Calculated properties

hexagonal Gd2O3 [P-3m1] by PET-OMat-S (machine-learned potential) => volume 14.5 Å³ per atom [experiment: Gd2O3 (Ia-3): volume = 15.70 Å³/atom (diffraction)]
MoFe3Si2 [P4/mmm, No. 123], uniaxial strain ∥ [001]: -0.8% by PBEsol => volume 10.9 Å³ per atom
Pd2CuSn2 [C2/m, No. 12] by HSE12s => volume 18.5 Å³ per atom
CoSi (cobalt monosilicide) [Pnma, No. 62], uniaxial strain ∥ [010]: +1% by PBEsol => volume 11.3 Å³ per atom